Calculated properties

1. rhombohedral PbB$_{2}$GeO$_{6}$ in R-3: PBEsol ΔE$_{f}$ -2.0 eV per atom
2. cubic perovskite caesium cadmium chloride: HSE06 calculated direct gap E$_{g}$,dir 3.539 eV [lab value: CsCdCl3 (P63/mmc): optical gap 4.75 eV (optical absorption)]